DFT results

crystal	symmetry	theory	remark	result	experiment
cubic InTiPd2	Fm-3m	RPBE	-	length of lattice vector a 6.512 angstrom	a = 6.365 Å
2H-MoSe2	-	r²SCAN0	-	incompressibility 37 GPa	bulk modulus = 45.7 GPa
orthorhombic GeS	-	PBE+D3	D3 may have made this false	ΔEf -0.35 eV per atom	formation enthalpy = -69 kJ/mol (orthorhombic)
α-Sr3(PO4)2	R-3m	BLYP	-	elastic stiffness c33 148 GPa; elastic stiffness c44 28.0 GPa; elastic stiffness c66 30.5 GPa	-
tetragonal GaTlTe2	I4/mcm	OFR2	-	longitudinal velocity of sound 2.63 km s⁻¹; transverse sound velocity vt 1.47 km s⁻¹; Debye temperature θD 155 K	Debye temperature = 155 K (TlSe type)
ThOTe	P4/nmm	MS2	-	atomic volume 21.1 Å³ per atom	volume = 21.47 Å³/atom (diffraction)
Ta2NiS5	Cmcm	HSE06	-	theoretical direct band gap 0.56 eV	optical gap = 0.27 eV (for direct transitions, at an unstated temperature, by infrared spectroscopy, on a single crystal)
L12 Pt3Cr	Pm-3m	PBE	-	atomic volume 15.0 Å³ per atom	volume = 14.52 Å³/atom (diffraction)
TlCuSe2	I-42d	r²SCAN0	-	theoretical direct band gap 0.65 eV	-
trigonal Mn2SrAs2	P-3m1	PBE+U	in its own antiferromagnetic order	magnetization M 0.00 μB/atom	-
PrAlO3	R-3c	revPBE	-	ΔEf -3.02 eV per atom	-
cubic Ag7AsS6	P213	revPBE+D3	-	atomic volume 19.4 Å³ per atom	volume = 20.52 Å³/atom (diffraction)